{"compound": "IrSr₂O₄", "space_group": "I4/mmm", "method": "SevenNet-l3i5 (machine-learned potential)", "average volume per atom [Å3/atom]": 14.3, "experiment": "IrSr2O4 (I41/acd): volume = 13.89 Å³/atom (diffraction)"}
{"compound": "SnRuSr₂O₆", "space_group": "I4/m", "system": "under an applied pressure of 2.5 GPa", "method": "DFT-PBEsol", "average volume per atom [Å3/atom]": 12.4}
{"compound": "BiLiSe₃", "space_group": "R3̄c", "method": "DFT-PBEsol", "average volume per atom [Å3/atom]": 24.1}
{"compound": "BiSb₃Pb₄O₁₄", "space_group": "R3̄m", "method": "DFT-PBE", "average volume per atom [Å3/atom]": 14.9}